Relaxed structures from a DFT study of Sn on C's site in Si2CN4 (Aea2)

They can include metastable forms and reference structures, such as a clean host or a free molecule. Learned potentials proposed many of the starting structures, and made any amorphous part.

A periodic cell (12 C, 48 N and 24 Si atoms), relaxed in HSE06 with forces of up to 0.24 eV/Å left:
84
Lattice="10.9346 0 0 5.4673 -6.963 -7.2743 5.4673 6.963 -7.2743" pbc="T T T"
C 10.921 -0.002 -14.321
C 16.379 0 -14.319
N 13.806 -1.185 -11.87
N 19.286 -1.175 -11.87
C 13.652 0.004 -11.896
C 19.118 0.011 -11.896
N 13.497 1.195 -11.877
N 18.95 1.199 -11.871
Si 7.653 -4.146 -9.703
Si 13.123 -4.14 -9.7
Si 10.385 -2.815 -9.696
Si 15.854 -2.817 -9.7
Si 11.449 2.82 -9.698
Si 16.912 2.82 -9.697
Si 8.713 4.144 -9.693
Si 14.18 4.152 -9.696
N 16.232 -1.187 -9.451
C 10.92 0.002 -9.467
C 16.382 0.002 -9.478
N 16.53 1.192 -9.455
N 10.745 -1.183 -9.438
N 11.096 1.187 -9.445
N 17.075 -3.783 -8.952
N 15.693 3.785 -8.95
N 11.609 -3.778 -8.95
N 8.872 -3.186 -8.948
N 14.341 -3.176 -8.948
N 7.492 3.174 -8.946
N 12.961 3.185 -8.946
N 10.228 3.78 -8.946
Si 5.979 -4.149 -7.278
Si 11.453 -4.147 -7.275
Si 8.714 -2.822 -7.275
Si 14.19 -2.81 -7.275
Si 7.649 2.813 -7.27
Si 13.121 2.827 -7.271
Si 10.377 4.145 -7.271
Si 15.856 4.146 -7.275
N 5.604 -5.776 -7.024
N 11.12 -5.782 -7.009
N 8.369 -1.187 -7.011
N 13.849 -1.173 -7.022
C 8.179 -0.005 -7.041
C 13.654 0.01 -7.042
N 7.988 1.178 -7.021
N 13.462 1.194 -7.011
N 5.305 5.771 -7.019
N 10.715 5.782 -7.029
N 7.492 -3.781 -6.525
N 12.96 -3.76 -6.521
N 10.226 -3.191 -6.524
N 15.698 -3.184 -6.523
N 6.131 3.172 -6.525
N 11.608 3.193 -6.523
N 8.869 3.774 -6.519
N 14.341 3.792 -6.522
Si 4.921 -2.815 -4.85
Si 10.386 -2.815 -4.852
Si 7.655 -4.14 -4.85
Si 13.122 -4.133 -4.848
Si 5.972 2.82 -4.849
Si 11.44 2.824 -4.849
Si 8.706 4.149 -4.848
Si 14.178 4.157 -4.848
N 5.297 -1.186 -4.61
N 10.752 -1.183 -4.614
C 5.452 0.002 -4.616
C 10.918 0.004 -4.628
N 5.606 1.191 -4.572
N 11.084 1.191 -4.591
N 6.141 -3.779 -4.099
N 11.607 -3.775 -4.096
N 3.408 -3.172 -4.095
N 8.872 -3.171 -4.098
N 7.485 3.184 -4.1
N 12.955 3.188 -4.102
N 4.757 3.79 -4.097
N 10.222 3.788 -4.1
N 2.872 -1.191 -2.162
N 8.352 -1.182 -2.155
C 2.714 -0.001 -2.197
C 8.187 0.005 -2.193
N 2.558 1.186 -2.184
N 8.023 1.192 -2.18

A periodic cell (11 C, 48 N, 24 Si and 1 Sn atoms, charge +1, net moment 1 μB), relaxed in HSE06 with forces of up to 0.12 eV/Å left:
84
Lattice="10.9346 0 0 5.4673 -6.963 -7.2743 5.4673 6.963 -7.2743" pbc="T T T"
C 16.396 -0.009 -14.302
Sn 10.93 -0.003 -13.051
N 13.155 1.053 -12.054
N 19.63 -1.074 -12.041
C 13.649 -0.057 -11.922
C 19.142 0.039 -11.917
N 13.968 -1.196 -11.814
N 18.824 1.178 -11.813
Si 13.156 -4.168 -9.681
Si 7.677 -4.13 -9.699
Si 10.423 -2.838 -9.685
Si 15.861 -2.823 -9.703
Si 11.435 2.819 -9.685
Si 16.931 2.809 -9.702
Si 14.181 4.113 -9.699
Si 8.702 4.151 -9.681
N 10.794 -1.201 -9.461
N 16.226 -1.192 -9.489
C 10.929 -0.009 -9.463
C 16.395 -0.007 -9.504
N 11.064 1.183 -9.457
N 16.564 1.178 -9.484
N 11.637 -3.804 -8.939
N 17.103 -3.746 -8.949
N 8.905 -3.189 -8.948
N 14.36 -3.184 -8.934
N 7.498 3.168 -8.934
N 12.954 3.171 -8.948
N 15.691 3.734 -8.948
N 10.222 3.786 -8.94
Si 11.461 -4.159 -7.265
Si 5.934 -4.033 -7.279
Si 8.72 -2.842 -7.275
Si 14.163 -2.784 -7.271
Si 7.695 2.767 -7.272
Si 13.137 2.825 -7.275
Si 15.924 4.016 -7.276
Si 10.397 4.141 -7.266
N 16.042 -5.526 -7.079
C 8.241 -0.032 -7.05
N 8.156 1.162 -7.052
N 5.82 5.508 -7.068
N 11.096 -5.785 -6.993
N 8.333 -1.226 -7.002
N 13.701 -1.18 -7.045
C 13.617 0.015 -7.049
N 13.523 1.208 -7.006
N 10.76 5.768 -6.998
N 7.479 -3.803 -6.535
N 12.978 -3.793 -6.513
N 10.229 -3.2 -6.52
N 15.705 -3.007 -6.505
N 6.154 2.988 -6.505
N 11.629 3.183 -6.519
N 8.881 3.773 -6.512
N 14.378 3.786 -6.533
Si 7.613 -4.169 -4.866
Si 14.246 4.151 -4.864
Si 13.095 -4.109 -4.838
Si 4.908 -2.781 -4.808
Si 10.364 -2.821 -4.85
Si 6.015 2.762 -4.808
Si 11.494 2.802 -4.849
Si 8.762 4.091 -4.838
N 10.646 -1.176 -4.59
C 10.928 -0.009 -4.611
N 11.208 1.158 -4.587
C 5.463 -0.009 -4.458
N 5.26 -1.187 -4.425
N 5.666 1.169 -4.42
N 6.116 -3.798 -4.099
N 11.601 -3.746 -4.091
N 8.875 -3.299 -4.092
N 3.405 -3.207 -4.081
N 7.518 3.19 -4.081
N 12.984 3.279 -4.092
N 10.257 3.73 -4.091
N 4.808 3.779 -4.099
N 2.866 -1.181 -2.194
N 8.382 -1.213 -2.198
C 2.701 0.006 -2.218
C 8.223 -0.023 -2.219
N 2.537 1.195 -2.199
N 8.059 1.164 -2.197

A periodic cell (11 C, 48 N, 24 Si and 1 Sn atoms), relaxed in HSE06 with forces of up to 0.12 eV/Å left:
84
Lattice="10.9346 0 0 5.4673 -6.963 -7.2743 5.4673 6.963 -7.2743" pbc="T T T"
C 16.402 0 -14.333
N 19.308 -1.212 -11.923
C 13.67 0.023 -11.903
C 19.134 -0.023 -11.905
N 13.497 1.212 -11.919
N 13.843 -1.162 -11.849
N 18.959 1.162 -11.85
Si 7.638 -4.129 -9.679
Si 13.148 -4.141 -9.693
Si 10.421 -2.83 -9.717
Si 15.834 -2.782 -9.72
Si 11.449 2.833 -9.717
Si 16.97 2.782 -9.719
Si 8.721 4.141 -9.693
Si 14.233 4.132 -9.677
N 10.734 -1.182 -9.48
N 16.041 -1.137 -9.48
C 10.935 0.002 -9.503
C 16.402 0 -9.502
N 16.761 1.137 -9.476
N 11.136 1.185 -9.479
N 12.94 3.259 -8.951
N 11.645 -3.769 -8.939
N 17.112 -3.613 -8.943
N 8.929 -3.255 -8.95
N 14.363 -3.204 -8.928
N 7.508 3.202 -8.928
N 15.693 3.613 -8.94
N 10.224 3.771 -8.94
Si 11.494 -4.146 -7.267
Si 5.908 -3.89 -7.256
Si 8.752 -2.847 -7.286
Si 14.165 -2.743 -7.271
Si 7.706 2.741 -7.271
Si 13.117 2.846 -7.287
Si 15.961 3.886 -7.253
Si 10.376 4.146 -7.267
N 8.427 -1.209 -7.071
N 13.534 -1.183 -7.135
C 8.367 -0.015 -7.129
C 13.501 0.013 -7.131
N 8.336 1.18 -7.141
N 13.436 1.207 -7.082
N 11.132 -5.781 -7.036
N 10.736 5.782 -7.037
N 15.968 -5.274 -6.912
N 5.895 5.271 -6.899
N 13.011 -3.793 -6.518
N 7.479 -3.73 -6.529
N 10.251 -3.215 -6.513
N 15.724 -2.769 -6.515
N 6.147 2.766 -6.514
N 11.62 3.216 -6.514
N 14.39 3.724 -6.528
N 8.859 3.791 -6.518
Si 13.152 -4.166 -4.851
Si 7.648 -4.113 -4.86
Si 14.224 4.114 -4.861
Si 8.718 4.167 -4.852
Si 10.407 -2.824 -4.848
Si 4.918 -2.731 -4.806
Si 6.018 2.731 -4.804
Si 11.463 2.825 -4.848
N 10.795 -1.19 -4.6
C 10.936 0.001 -4.631
N 11.076 1.192 -4.596
N 5.294 -1.181 -4.261
C 5.467 0.002 -4.306
N 5.641 1.184 -4.251
N 6.134 -3.76 -4.117
N 11.632 -3.789 -4.109
N 3.412 -3.185 -4.092
N 8.88 -3.148 -4.093
N 7.524 3.185 -4.092
N 12.991 3.15 -4.094
N 4.803 3.762 -4.117
N 10.238 3.791 -4.11
N 2.904 -1.163 -2.212
C 2.636 -0.001 -2.175
C 8.3 0.002 -2.174
N 8.026 1.162 -2.215
N 8.658 -1.15 -2.037
N 2.285 1.153 -2.046
Sn 10.929 -0.003 -0.243

A periodic cell (11 C, 48 N, 24 Si and 1 Sn atoms, charge -3, net moment 1 μB), relaxed in HSE06 with forces of up to 0.13 eV/Å left:
84
Lattice="10.9346 0 0 5.4673 -6.963 -7.2743 5.4673 6.963 -7.2743" pbc="T T T"
C 16.398 0.033 -14.339
Sn 11.765 -0.395 -13.903
C 13.339 -0.063 -12.158
C 19.074 0.001 -11.767
N 13.529 1.164 -11.807
N 18.866 1.187 -11.776
N 19.224 -1.182 -11.664
N 13.937 -1.119 -11.719
Si 7.725 -4.038 -9.774
Si 11.447 2.833 -9.753
Si 13.199 -4.151 -9.703
Si 10.462 -2.822 -9.717
Si 15.928 -2.787 -9.697
Si 16.948 2.867 -9.689
Si 14.188 4.112 -9.69
Si 8.751 4.195 -9.731
C 10.91 0.021 -9.551
N 10.955 1.22 -9.569
N 10.841 -1.174 -9.479
C 16.412 0.044 -9.453
N 16.225 -1.135 -9.397
N 16.613 1.23 -9.435
N 17.174 -3.703 -8.962
N 12.955 3.134 -8.965
N 7.532 3.248 -8.954
N 10.252 3.816 -8.96
N 11.694 -3.756 -8.931
N 8.966 -3.155 -8.94
N 14.422 -3.214 -8.944
N 15.712 3.794 -8.923
Si 6.005 -4.199 -7.274
Si 11.505 -4.12 -7.263
Si 14.257 -2.871 -7.271
Si 8.763 -2.809 -7.273
N 12.959 0.956 -7.278
Si 13.024 2.647 -7.307
Si 7.725 2.845 -7.284
Si 10.399 4.172 -7.278
C 13.373 -0.159 -7.162
Si 15.77 3.935 -7.184
C 8.337 0.039 -7.107
N 8.256 1.235 -7.133
N 10.794 5.807 -7.067
N 11.072 -5.74 -7.034
N 13.736 -1.287 -7.006
N 8.437 -1.153 -7.039
N 5.387 -5.657 -6.948
N 15.792 -3.025 -6.559
N 13.031 -3.844 -6.515
N 7.554 -3.744 -6.533
N 10.297 -3.134 -6.518
N 6.201 3.023 -6.54
N 11.594 3.207 -6.531
N 14.351 3.235 -6.494
N 8.893 3.85 -6.518
N 15.553 5.317 -6.269
Si 14.47 4.343 -5.089
Si 7.688 -4.22 -4.873
Si 4.961 -2.798 -4.88
Si 13.149 -4.155 -4.83
Si 10.402 -2.766 -4.835
Si 6.083 2.795 -4.832
Si 11.558 2.914 -4.826
Si 8.76 4.261 -4.818
N 10.739 -1.118 -4.596
C 10.958 0.069 -4.608
N 11.173 1.246 -4.581
N 5.249 -1.169 -4.512
C 5.517 -0.004 -4.54
N 5.789 1.161 -4.5
N 6.185 -3.719 -4.119
N 11.646 -3.702 -4.085
N 3.453 -3.196 -4.116
N 8.9 -3.177 -4.098
N 7.598 3.167 -4.099
N 13.067 3.298 -4.149
N 4.851 3.712 -4.072
N 10.294 3.831 -4.098
N 2.946 -1.124 -2.301
C 2.788 0.071 -2.302
N 2.641 1.257 -2.269
N 8.316 -1.219 -2.159
C 8.192 -0.026 -2.178
N 8.035 1.163 -2.173

A periodic cell (11 C, 48 N, 24 Si and 1 Sn atoms, charge -4), relaxed in HSE06 with forces of up to 0.17 eV/Å left:
84
Lattice="10.9346 0 0 5.4673 -6.963 -7.2743 5.4673 6.963 -7.2743" pbc="T T T"
C 16.378 0.054 -14.334
Sn 20.463 0.167 -14.186
C 19.273 0.078 -12.266
N 13.825 -1.154 -11.865
C 13.684 0.039 -11.886
N 19.173 -1.13 -11.786
N 13.568 1.231 -11.834
N 18.827 1.159 -11.675
Si 7.732 -4.031 -9.784
Si 13.209 -4.264 -9.665
Si 10.466 -2.804 -9.735
Si 15.933 -2.788 -9.685
Si 11.469 2.852 -9.738
Si 16.97 2.86 -9.703
Si 8.755 4.206 -9.727
C 10.903 0.04 -9.553
N 10.972 1.238 -9.582
Si 14.19 4.231 -9.636
N 10.841 -1.155 -9.463
N 16.176 -1.123 -9.426
C 16.409 0.051 -9.45
N 16.597 1.234 -9.395
N 17.19 -3.683 -8.953
N 14.423 -3.202 -8.956
N 12.984 3.115 -8.978
N 7.55 3.244 -8.951
N 10.266 3.834 -8.957
N 11.692 -3.732 -8.942
N 8.976 -3.159 -8.942
N 15.745 3.786 -8.939
Si 6.047 -4.235 -7.277
Si 11.519 -4.107 -7.28
Si 14.26 -2.877 -7.28
Si 8.795 -2.801 -7.281
N 12.936 0.935 -7.285
Si 13.047 2.641 -7.314
Si 7.734 2.839 -7.29
Si 10.42 4.189 -7.278
C 13.396 -0.161 -7.151
Si 15.783 3.889 -7.215
C 8.353 0.041 -7.112
N 8.28 1.237 -7.128
N 5.761 -5.795 -6.995
N 11.031 -5.718 -7.037
N 13.816 -1.269 -6.978
N 8.443 -1.151 -7.049
N 10.755 5.829 -7.033
N 13.045 -3.851 -6.524
N 7.581 -3.721 -6.52
N 10.319 -3.117 -6.511
N 15.783 -3.115 -6.548
N 6.227 3.03 -6.535
N 11.613 3.221 -6.535
N 14.383 3.177 -6.487
N 8.906 3.846 -6.52
N 15.603 5.283 -6.351
Si 14.461 4.421 -5.137
Si 7.717 -4.093 -4.856
Si 4.958 -2.8 -4.878
Si 13.171 -4.227 -4.815
Si 10.433 -2.748 -4.823
Si 6.072 2.812 -4.827
Si 11.573 2.933 -4.828
Si 8.763 4.173 -4.827
N 5.286 -1.172 -4.565
N 10.788 -1.099 -4.617
C 5.511 0.005 -4.573
C 10.954 0.095 -4.619
N 11.126 1.279 -4.594
N 5.711 1.181 -4.541
N 6.197 -3.726 -4.118
N 11.664 -3.692 -4.087
N 3.453 -3.168 -4.112
N 8.93 -3.136 -4.073
N 7.595 3.16 -4.084
N 13.068 3.281 -4.147
N 4.858 3.773 -4.1
N 10.296 3.865 -4.102
C 2.772 0.074 -2.25
N 2.644 1.26 -2.265
N 2.912 -1.126 -2.204
N 7.961 1.103 -2.16
N 8.275 -1.178 -2.123
C 8.448 0.016 -1.632

A periodic cell (11 C, 48 N, 24 Si and 1 Sn atoms, charge +1, net moment 1 μB), relaxed in DD-RSH-CAM with forces of up to 0.16 eV/Å left:
84
Lattice="10.9346 0 0 5.4673 -6.963 -7.2743 5.4673 6.963 -7.2743" pbc="T T T"
C 16.397 -0.009 -14.327
Sn 10.945 0.009 -13.005
N 13.148 1.048 -12.089
N 19.606 -1.086 -12.049
C 13.653 -0.055 -11.956
N 13.983 -1.181 -11.857
C 19.131 0.027 -11.939
N 18.812 1.161 -11.851
Si 13.163 -4.17 -9.667
Si 7.679 -4.128 -9.683
Si 10.428 -2.838 -9.678
Si 15.868 -2.817 -9.693
Si 11.431 2.818 -9.678
Si 16.926 2.811 -9.69
Si 14.179 4.11 -9.686
Si 8.699 4.155 -9.669
N 10.774 -1.192 -9.486
N 16.191 -1.175 -9.515
C 10.932 -0.01 -9.481
C 16.393 -0.002 -9.521
N 11.09 1.172 -9.478
N 16.591 1.171 -9.5
N 11.652 -3.781 -8.922
N 17.121 -3.707 -8.925
N 8.922 -3.21 -8.928
N 14.377 -3.205 -8.916
N 7.484 3.194 -8.914
N 12.937 3.192 -8.93
N 15.675 3.709 -8.926
N 10.209 3.763 -8.921
Si 11.466 -4.163 -7.257
Si 5.95 -4.004 -7.261
Si 8.738 -2.832 -7.264
Si 14.164 -2.788 -7.26
Si 7.692 2.768 -7.262
Si 13.122 2.814 -7.265
Si 15.907 4 -7.259
Si 10.394 4.145 -7.256
N 16.111 -5.523 -7.057
N 13.713 -1.179 -7.085
C 8.257 -0.025 -7.082
C 13.604 0.006 -7.081
N 8.142 1.159 -7.09
N 11.126 -5.797 -7.024
N 8.381 -1.208 -7.035
N 13.484 1.19 -7.038
N 5.744 5.516 -7.038
N 10.731 5.78 -7.026
N 7.484 -3.757 -6.514
N 12.97 -3.776 -6.497
N 10.231 -3.222 -6.5
N 15.693 -3.031 -6.487
N 6.166 3.018 -6.485
N 11.628 3.201 -6.501
N 14.373 3.742 -6.511
N 8.888 3.755 -6.499
Si 7.614 -4.162 -4.858
Si 14.237 4.139 -4.853
Si 13.099 -4.114 -4.829
Si 4.902 -2.781 -4.8
Si 10.368 -2.823 -4.836
Si 6.022 2.763 -4.797
Si 11.491 2.799 -4.838
Si 8.765 4.089 -4.831
N 10.627 -1.168 -4.613
C 10.926 -0.012 -4.632
N 11.224 1.145 -4.613
N 5.227 -1.174 -4.453
C 5.465 -0.01 -4.484
N 5.703 1.154 -4.453
N 6.124 -3.779 -4.084
N 11.615 -3.73 -4.073
N 8.879 -3.306 -4.075
N 3.411 -3.225 -4.06
N 7.514 3.211 -4.059
N 12.979 3.27 -4.074
N 10.248 3.712 -4.072
N 4.797 3.758 -4.084
N 2.884 -1.169 -2.198
N 8.404 -1.205 -2.222
C 2.698 0.008 -2.222
C 8.225 -0.024 -2.233
N 2.512 1.188 -2.209
N 8.042 1.153 -2.208

A periodic cell (11 C, 48 N, 24 Si and 1 Sn atoms), relaxed in DD-RSH-CAM with forces of up to 0.33 eV/Å left:
84
Lattice="10.9346 0 0 5.4673 -6.963 -7.2743 5.4673 6.963 -7.2743" pbc="T T T"
C 16.401 0 -14.35
N 19.339 -1.2 -11.956
N 13.466 1.2 -11.953
N 13.865 -1.152 -11.885
C 13.666 0.022 -11.933
C 19.138 -0.022 -11.934
N 18.937 1.152 -11.886
Si 7.641 -4.126 -9.667
Si 13.154 -4.141 -9.678
Si 10.422 -2.829 -9.704
Si 15.84 -2.778 -9.707
Si 11.448 2.831 -9.705
Si 16.965 2.777 -9.707
Si 8.715 4.142 -9.677
Si 14.231 4.127 -9.665
N 10.714 -1.172 -9.5
N 16.028 -1.126 -9.502
C 10.935 0.001 -9.518
C 16.402 0 -9.52
N 16.775 1.127 -9.499
N 11.155 1.175 -9.498
N 11.655 -3.755 -8.924
N 17.126 -3.589 -8.926
N 8.937 -3.266 -8.933
N 14.375 -3.213 -8.911
N 7.494 3.213 -8.911
N 12.932 3.27 -8.934
N 15.68 3.588 -8.924
N 10.215 3.757 -8.924
Si 11.494 -4.149 -7.258
Si 8.761 -2.841 -7.274
Si 14.167 -2.743 -7.259
Si 7.703 2.743 -7.26
Si 13.108 2.84 -7.276
Si 10.375 4.15 -7.258
Si 5.923 -3.876 -7.245
N 8.296 1.17 -7.155
Si 15.947 3.876 -7.243
N 11.157 -5.793 -7.058
N 8.462 -1.2 -7.09
N 13.574 -1.172 -7.15
C 8.365 -0.016 -7.141
C 13.503 0.014 -7.143
N 13.402 1.198 -7.1
N 10.71 5.793 -7.06
N 16.028 -5.274 -6.914
N 5.84 5.272 -6.902
N 13 -3.77 -6.502
N 7.482 -3.694 -6.507
N 10.247 -3.235 -6.495
N 15.714 -2.801 -6.495
N 6.157 2.8 -6.495
N 11.623 3.236 -6.496
N 14.388 3.689 -6.506
N 8.87 3.769 -6.501
Si 14.224 4.113 -4.851
Si 13.15 -4.165 -4.844
Si 7.647 -4.112 -4.85
Si 10.409 -2.825 -4.835
Si 4.914 -2.735 -4.793
Si 6.021 2.736 -4.792
Si 11.461 2.826 -4.836
Si 8.72 4.165 -4.843
C 10.936 0 -4.652
N 10.766 -1.18 -4.625
N 11.105 1.181 -4.621
N 5.264 -1.168 -4.297
C 5.467 0.001 -4.339
N 5.67 1.171 -4.288
N 11.642 -3.772 -4.089
N 6.143 -3.741 -4.097
N 3.418 -3.204 -4.068
N 8.89 -3.172 -4.074
N 7.517 3.204 -4.069
N 12.979 3.175 -4.075
N 4.793 3.743 -4.096
N 10.229 3.773 -4.09
N 2.916 -1.152 -2.222
C 2.635 0 -2.186
C 8.3 0.001 -2.186
N 8.014 1.152 -2.226
N 8.67 -1.143 -2.059
N 2.271 1.145 -2.066
Sn 10.928 -0.009 -0.236

A periodic cell (11 C, 48 N, 24 Si and 1 Sn atoms, charge -3, net moment 1 μB), relaxed in DD-RSH-CAM with forces of up to 0.15 eV/Å left:
84
Lattice="10.9346 0 0 5.4673 -6.963 -7.2743 5.4673 6.963 -7.2743" pbc="T T T"
C 16.403 0.028 -14.358
Sn 11.737 -0.389 -13.867
C 13.332 -0.069 -12.18
N 13.954 -1.111 -11.762
C 19.082 0.016 -11.805
N 13.512 1.161 -11.843
N 18.84 1.189 -11.833
N 19.262 -1.154 -11.689
Si 7.718 -4.044 -9.763
Si 13.2 -4.151 -9.688
Si 10.457 -2.826 -9.71
Si 15.922 -2.788 -9.693
Si 11.444 2.833 -9.742
Si 16.946 2.858 -9.684
Si 14.19 4.113 -9.676
Si 8.74 4.194 -9.713
C 10.914 0.016 -9.564
N 10.985 1.207 -9.585
N 10.821 -1.172 -9.496
C 16.419 0.037 -9.479
N 16.645 1.211 -9.463
N 16.212 -1.13 -9.427
N 11.697 -3.746 -8.92
N 17.174 -3.682 -8.948
N 8.971 -3.183 -8.928
N 14.423 -3.217 -8.928
N 12.94 3.161 -8.949
N 7.518 3.254 -8.937
N 10.236 3.792 -8.943
N 15.701 3.755 -8.904
Si 6.008 -4.167 -7.26
Si 11.503 -4.123 -7.257
Si 8.769 -2.812 -7.267
Si 14.25 -2.85 -7.262
N 12.98 0.973 -7.286
Si 13.017 2.664 -7.296
Si 7.723 2.832 -7.276
Si 10.39 4.17 -7.268
C 13.403 -0.131 -7.178
N 8.232 1.217 -7.157
Si 15.77 3.904 -7.171
N 11.107 -5.755 -7.058
N 8.471 -1.15 -7.07
C 8.342 0.031 -7.131
N 10.772 5.812 -7.089
N 13.787 -1.245 -7.036
N 5.429 -5.63 -6.933
N 13.013 -3.795 -6.5
N 7.545 -3.705 -6.513
N 10.287 -3.162 -6.5
N 15.768 -3.035 -6.536
N 6.208 3.013 -6.522
N 11.589 3.216 -6.516
N 14.341 3.246 -6.481
N 8.894 3.824 -6.504
N 15.589 5.286 -6.26
Si 14.478 4.349 -5.087
Si 7.683 -4.218 -4.866
Si 4.954 -2.797 -4.863
Si 13.144 -4.143 -4.826
Si 10.397 -2.772 -4.824
Si 6.082 2.784 -4.816
Si 11.548 2.909 -4.817
Si 8.752 4.258 -4.813
N 10.716 -1.115 -4.624
C 10.957 0.061 -4.633
N 11.194 1.226 -4.608
N 5.218 -1.159 -4.525
C 5.514 -0.009 -4.547
N 5.815 1.141 -4.508
N 6.185 -3.707 -4.1
N 11.651 -3.687 -4.069
N 3.452 -3.206 -4.093
N 8.906 -3.193 -4.076
N 7.583 3.183 -4.078
N 13.045 3.309 -4.128
N 4.843 3.7 -4.062
N 10.274 3.808 -4.084
N 2.956 -1.121 -2.297
C 2.775 0.065 -2.299
N 2.607 1.24 -2.276
N 8.361 -1.204 -2.175
C 8.209 -0.02 -2.19
N 8.031 1.158 -2.184

A periodic cell (11 C, 48 N, 24 Si and 1 Sn atoms, charge -4), relaxed in DD-RSH-CAM with forces of up to 0.18 eV/Å left:
84
Lattice="10.9346 0 0 5.4673 -6.963 -7.2743 5.4673 6.963 -7.2743" pbc="T T T"
C 16.391 0.041 -14.351
Sn 20.494 0.151 -14.197
C 19.291 0.087 -12.306
N 13.855 -1.144 -11.892
C 13.684 0.039 -11.908
N 13.538 1.221 -11.859
N 19.187 -1.112 -11.816
N 18.839 1.17 -11.735
Si 7.72 -4.037 -9.769
Si 10.461 -2.809 -9.728
Si 15.926 -2.788 -9.68
Si 11.463 2.85 -9.728
Si 16.968 2.851 -9.7
Si 8.745 4.205 -9.71
Si 13.215 -4.26 -9.65
C 10.909 0.034 -9.563
N 11.006 1.222 -9.595
Si 14.192 4.229 -9.629
N 10.822 -1.153 -9.479
N 16.167 -1.119 -9.464
C 16.423 0.042 -9.483
N 16.637 1.212 -9.43
N 12.963 3.147 -8.956
N 11.693 -3.728 -8.932
N 17.188 -3.66 -8.934
N 8.978 -3.183 -8.931
N 14.426 -3.198 -8.936
N 7.534 3.253 -8.934
N 15.729 3.738 -8.923
N 10.248 3.808 -8.939
Si 6.035 -4.199 -7.262
Si 11.517 -4.114 -7.275
Si 14.255 -2.85 -7.269
Si 8.793 -2.807 -7.275
N 12.954 0.956 -7.29
Si 13.039 2.659 -7.3
Si 7.727 2.828 -7.281
Si 10.41 4.181 -7.267
C 13.419 -0.131 -7.166
Si 15.781 3.865 -7.206
N 11.074 -5.741 -7.059
N 8.471 -1.15 -7.074
C 8.351 0.032 -7.131
N 8.249 1.219 -7.149
N 10.742 5.826 -7.055
N 5.736 -5.75 -6.988
N 13.853 -1.227 -7.011
N 13.027 -3.8 -6.513
N 7.566 -3.694 -6.5
N 10.302 -3.154 -6.497
N 15.765 -3.101 -6.524
N 6.227 3.024 -6.518
N 11.607 3.227 -6.519
N 14.368 3.201 -6.477
N 8.905 3.82 -6.502
N 15.612 5.268 -6.366
Si 14.478 4.438 -5.139
Si 4.949 -2.789 -4.859
Si 13.173 -4.213 -4.817
Si 7.707 -4.093 -4.846
Si 10.427 -2.761 -4.817
Si 6.072 2.808 -4.813
Si 11.564 2.917 -4.817
Si 8.76 4.169 -4.816
N 5.261 -1.157 -4.56
N 10.76 -1.106 -4.646
C 5.511 0.007 -4.567
C 10.951 0.076 -4.642
N 11.15 1.249 -4.618
N 5.74 1.17 -4.54
N 6.194 -3.708 -4.101
N 11.669 -3.685 -4.075
N 3.452 -3.169 -4.089
N 8.932 -3.159 -4.058
N 7.583 3.178 -4.064
N 13.041 3.283 -4.122
N 4.854 3.765 -4.093
N 10.279 3.829 -4.086
N 2.612 1.244 -2.264
N 2.926 -1.122 -2.206
C 2.762 0.069 -2.248
N 8.325 -1.167 -2.139
N 7.986 1.112 -2.148
C 8.475 0.021 -1.639

A periodic cell (11 C, 48 N, 24 Si and 1 Sn atoms, charge -3, atomic moments summing to 0.6 μB), relaxed in r2SCAN:
84
Lattice="10.9346 0 0 5.4673 -6.963 -7.2743 5.4673 6.963 -7.2743" pbc="T T T"
C 16.414 -0.052 -14.332
Sn 21.068 0.433 -13.929
C 19.456 0.057 -12.137
N 14.009 -1.161 -11.792
N 19.296 -1.177 -11.799
C 13.707 0.012 -11.722
N 18.847 1.11 -11.706
N 13.476 1.183 -11.556
Si 10.43 -2.835 -9.762
Si 14.13 4.023 -9.777
Si 13.118 -4.199 -9.741
Si 7.691 -4.102 -9.689
Si 15.855 -2.876 -9.694
Si 11.396 2.815 -9.723
Si 16.87 2.785 -9.696
Si 8.664 4.153 -9.698
N 10.972 -1.232 -9.629
C 10.958 -0.024 -9.584
N 10.965 1.179 -9.48
N 16.178 -1.236 -9.429
C 16.378 -0.044 -9.445
N 16.569 1.141 -9.374
N 11.614 -3.829 -8.964
N 14.339 -3.262 -8.959
N 8.915 -3.104 -8.973
N 15.625 3.714 -8.97
N 17.1 -3.787 -8.924
N 12.901 3.124 -8.946
N 7.446 3.204 -8.945
N 10.175 3.761 -8.936
Si 11.458 -4.185 -7.283
Si 14.132 -2.864 -7.291
Si 8.856 -2.607 -7.314
N 9.034 -0.913 -7.32
Si 13.102 2.789 -7.275
Si 7.609 2.868 -7.269
Si 10.371 4.106 -7.265
Si 15.859 4.205 -7.28
Si 6.124 -3.89 -7.185
C 8.543 0.177 -7.166
N 11.038 -5.814 -7.062
N 13.564 -1.263 -7.146
C 13.525 -0.057 -7.107
N 13.468 1.145 -7.016
N 8.104 1.278 -6.96
N 5.562 5.664 -6.956
N 10.858 5.709 -7.015
N 6.07 3.029 -6.566
N 12.97 -3.878 -6.521
N 10.271 -3.213 -6.532
N 7.506 -3.127 -6.481
N 15.656 -3.025 -6.542
N 11.562 3.095 -6.519
N 8.838 3.848 -6.521
N 14.302 3.752 -6.546
N 6.39 -5.288 -6.292
Si 7.406 -4.315 -5.08
Si 5.983 2.797 -4.887
Si 14.184 4.203 -4.881
Si 13.101 -4.265 -4.819
Si 10.306 -2.926 -4.83
Si 4.834 -2.783 -4.834
Si 11.47 2.751 -4.831
Si 8.729 4.174 -4.837
N 10.665 -1.262 -4.561
C 10.908 -0.083 -4.588
N 11.155 1.104 -4.562
N 5.061 -1.137 -4.505
C 5.413 0.012 -4.542
N 5.761 1.163 -4.502
N 8.796 -3.322 -4.155
N 11.568 -3.845 -4.101
N 6.073 -3.689 -4.073
N 3.323 -3.172 -4.097
N 7.483 3.224 -4.12
N 12.971 3.176 -4.101
N 4.745 3.697 -4.123
N 10.225 3.692 -4.09
N 8.245 -1.283 -2.273
C 8.127 -0.086 -2.317
N 7.992 1.118 -2.325
N 2.884 -1.165 -2.155
C 2.755 0.034 -2.176
N 2.665 1.238 -2.165
